Simulation summary

Crystal	Symmetry	System	experiment	Method	Remark	Result
Cu2Rb2S4Ti	P4_2/mcm	-	volume = 22.95 Å³/atom (153 K, diffraction)	PBE	-	volume 23.8 Å³ per atom
Pd3Si	Pnma	-	formation enthalpy = -252.3 kJ/mol	BEEF-vdW, with its ensemble's spread	-	energy of formation -0.57 eV per atom
CsErTe3Zn	Cmcm	-	-	PBE0	-	energy of formation -1.31 eV per atom
In3La	Pm-3m	-	formation enthalpy = -209 kJ/mol, or -0.542 eV/atom (AuCu3 type, 298 K, calorimetry)	revPBE+D3	-	energy of formation -0.52 eV per atom
Mg3Al2Si3O12	Ia-3d	-	volume = 9.36 Å³/atom (100 K, diffraction)	HSE06+D3	-	volume 9.2 Å³ per atom
La2S3	Pnma	-	Debye temperature = 317 K (α)	PBEsol	-	longitudinal speed of sound 4.97 km/s; transverse speed of sound 2.70 km/s; Debye temperature 309 K
delafossite CuInO2	-	-	a = 3.292, c = 17.388 Å (diffraction)	revPBE+D3	-	lattice constant a 3.312 Å; lattice constant c 17.537 Å
Be3Al2Si6O18	P6/mcc	-	a = 9.209, c = 9.19 Å (beryl)	revPBE+D3	-	lattice constant a 9.276 Å; lattice constant c 9.238 Å
AlSc2	P6_3/mmc	-	-	SCAN	-	spin moment of Sc 0.33 μB
K2Zn(CN)4	Fd-3m	-	formation enthalpy = -0.09422 eV/atom (298 K)	revPBE+D3	-	energy of formation -0.11 eV per atom
Br5RbSn2	I4/mcm	-	a = 8.433, c = 14.735 Å (tetragonal, (NH4)Pb2Br5 type, 295 K, neutron powder diffraction)	vdW-DF3-opt2	-	lattice constant a 8.325 Å; lattice constant c 14.427 Å
rhodochrosite (MnCO3)	R-3c	-	ordered moment = 5 μB (calcite, for Mn)	MS2	-	spin moment of Mn 4.23 μB
BaHo2O5Zn	Pnma	-	static permittivity = 17.2 (ceramic, at 9.8 GHz)	PBE0	-	static permittivity 19.4
L21 Co2SiTi	-	-	-	revPBE+D3	-	volume 11.3 Å³ per atom
BeAl6O10	P21/c	-	-	optB88-vdW	-	lattice constant a 8.985 Å; lattice constant b 13.922 Å; lattice constant c 9.620 Å; cell angle β 90.02 degrees
B6Ca	Pm-3m	-	-	r2SCAN+rVV10	-	elastic constant C33 458 GPa; elastic constant C44 45.8 GPa; elastic constant C66 45.8 GPa
BrCuSe3	Pmna	-	volume = 24.80 Å³/atom (diffraction)	r2SCANh	-	volume 26.2 Å³ per atom
CGeTi2 MAX phase	P6_3/mmc	-	a = 3.078 Å (powder)	r2SCAN+rVV10	-	lattice constant a 3.077 Å; lattice constant c 12.884 Å
C15 Ir2Sc	-	-	a = 7.346 Å (C15 Cu2Mg type)	AM05	-	lattice constant a 7.311 Å
CoZr2	I4/mcm	-	formation enthalpy = -79.19 kJ/mol (298 K, direct synthesis calorimetry)	BEEF-vdW	-	energy of formation -0.24 eV per atom
tetragonal O4PTb	-	-	-	AM05	-	bulk modulus 143 GPa
B1 IRb	-	-	C44 = 2.9 GPa (single crystal, 298 K, adiabatic)	PBE+D3	-	elastic constant C33 29.5 GPa; elastic constant C44 2.5 GPa; elastic constant C66 2.5 GPa
AsCu4KS4	P2_1	single point on the r2SCAN geometry	-	an optimally tuned hybrid with spin-orbit coupling	-	calculated band gap 2.47 eV
LiNiPO4	Pnma	-	-	r2SCAN+U	the highest of several in any direction; with HSE06's ε∞	LO phonon at Γ 1179 cm⁻¹